Task: estimate the r2SCAN result for La2Mn2Co13Br2 (P321, trigonal) (remark: the magnetic order is undecided).
Answer: net magnetic moment 1.51 μB per atom

Task: estimate the HSE06 result for AlPO4 (I-4, tetragonal).
Answer: calculated least direct gap 7.66 eV

Q: What does r2SCAN give for Cu2MnAl-type Mn2CoAl?
A: The volume is 12.9 Å³ per atom.

Task: estimate the r2SCAN result for KMn4Ru2Te2 (I4/mmm, tetragonal).
Answer: density 6.42 g/cm³, energy above competing phases 82 meV/atom, cohesive energy 3.87 eV/atom and states at Fermi level 0.40 per eV per atom

Q: What does r2SCAN give for Co5Si2 (P-3m1, trigonal)?
A: The formation energy is -0.17 eV per atom.

Task: estimate the r2SCAN result for Mg2NiCo2Se5 (P-4m2).
Answer: formation energy -0.73 eV per atom

Task: estimate the r2SCAN+U result for cubic perovskite TlMnCl3.
Answer: formation energy -1.47 eV per atom

Task: estimate the r2SCAN result for SrMnFeAs2 (P-3m1, trigonal).
Answer: net magnetic moment 0.00 μB per atom

Q: What does r2SCAN give for Ba2TcO4 (I4/mmm, tetragonal)?
A: The largest atomic moment is 1.54 μB, the magnetisation is 0.00 T and the lead of parallel spins over the best other order is -271 meV per magnetic atom.

Task: estimate the HSE06 result for NdZnPO (R-3m, rhombohedral) (remark: 4f levels left out).
Answer: calculated band gap 1.87 eV

Task: estimate the r2SCAN result for B2 MnRh (remark: the magnetic order is undecided).
Answer: net magnetic moment 0.00 μB per atom

Task: estimate the PBEsol result for CsCl-type HfRh.
Answer: net magnetic moment 0.00 μB per atom

Task: estimate the PBE result for Mn2Ni3Ge (I4/mmm).
Answer: volume 12.1 Å³ per atom

Q: What does r2SCAN give for NaFeO2 (I-42d, tetragonal)?
A: The largest atomic moment is 3.52 μB, the magnetisation is 0.00 T and the lead of parallel spins over the best other order is -411 meV per magnetic atom.
Experimentally, NaFeO2 (R-3m) has a saturation moment per atom of 1.25 μB (in a saturating field, pulsed-field magnetization to 25 T). Experimentally, NaFeO2 (β, Pna21) has an ordered moment of 4.2 μB (for Fe, 290 K).

Q: What does r2SCAN give for Na2Mn8O9 (I-4m2, tetragonal)?
A: The formation energy is -1.76 eV per atom.

Q: What does r2SCAN give for Mn2Ni2CuGa (I4mm)?
A: The net magnetic moment is 1.51 μB per atom.